Calculated properties

Ga3AlN4 (P-43m), neutral Al vacancy, 32-atom cell | DFT-PBE | calculated largest energy gap near the Fermi level 1.397 eV | calculated occupied-unoccupied gap 0.429 eV; vs observed: Ga3AlN4 (alloy, P63mc): band gap 3.95 eV (film, 106 nm, 300 K, spectroscopic ellipsometry)
orthorhombic PtSi (Pnma, #62), neutral interstitial boron atom (Bᵢ), supercell of 32 atoms, under silicon-rich conditions | PET-MAD-S 1.6 (machine-learned potential) | E_form 3.77 eV
tetragonal SrTiO₃(100) surface, 11.1 Å thick film | PBE+U | ionization energy 5.90 eV; vs observed: SrTiO3 (cubic perovskite, Pm-3m): ionisation energy 7.5 eV ((001) face, photoelectron spectroscopy)
SnGeSi₂O₈ (P1, #1) | DFT-PBEsol (remark: doubtful) | hole effective mass m_h* harmonically averaged over directions 3.140 m_e